Simulation summary

Within LAK, Mg2HfRh4In in No. 123 is found to have a cell volume per atom of 16.4 Å^3/atom.
Within rev-vdW-DF2, MoPt2-type WPt2 (pressurized to 8 GPa) is found to have a cell volume per atom of 14.9 Å^3/atom.
A15 Ti3Hg in Pm-3n was studied in hybrid DFT (HSE06), where its cell volume per atom equals 17.2 Å^3/atom. Experimentally, it has a volume of 17.44 Å³/atom (diffraction).
Within TM, Pd3Sn in R-3m is found to have a cell volume per atom of 15.8 Å^3/atom. In experiments on Pd3Sn (Pm-3m), the volume is 15.71 Å³/atom (diffraction).
Within PET-OMAD-S (machine-learned potential), M'-LuTaO4 is found to have a cell volume per atom of 12.5 Å^3/atom. Experimentally, it has a volume of 11.92 Å³/atom (diffraction).
Within PET-MAD-S 1.6 (machine-learned potential), Sr4As2ClBr in P2/m is found to have a cell volume per atom of 32.2 Å^3/atom.
TaNb2Mo5 in I4/mmm (-0.5% biaxial strain in the (001) plane) was studied in HSE12+SOC, where its cell volume per atom equals 16.1 Å^3/atom.
Within DFT (r2SCAN), MgNb2Ni3 in No. 123 (+1.6% isotropic strain within the (001) plane) is found to have a cell volume per atom of 14.1 Å^3/atom.
B2PSb in No. 160 (+1.5% isotropic strain within the (0001) plane) was studied in PET-OMat-S (machine-learned potential), where its cell volume per atom equals 15.4 Å^3/atom.
Within DFT (PBEsol), rhombohedral BiFeO3 (-1% isotropic strain within the (10-10) plane) is found to have a cell volume per atom of 12.0 Å^3/atom. Experimentally, unstrained BiFeO3 (R3c) has a volume of 12.46 Å³/atom (298 K, diffraction).
Within MS-PBEl, CaAuMgSi2 in I-4m2 is found to have a cell volume per atom of 19.5 Å^3/atom.
Within DFT (r2SCAN), ordered In0.75Al0.25P in No. 6 is found to have a cell volume per atom of 24.3 Å^3/atom.
Within PET-OMat-S (machine-learned potential), NaLi2BiI6 in No. 146 (+1.5% isotropic strain within the (0001) plane) is found to have a cell volume per atom of 37.5 Å^3/atom.
Within DFT (PBEsol), Hf4GaC2Se in P-6m2 is found to have a cell volume per atom of 15.7 Å^3/atom.
Rb2AuCuSe2 in No. 12 was studied in PET-OMAD-S (machine-learned potential), where its cell volume per atom equals 33.4 Å^3/atom.
Mg2NiPd in No. 225 was studied in hybrid DFT (HSE06), where its cell volume per atom equals 14.9 Å^3/atom.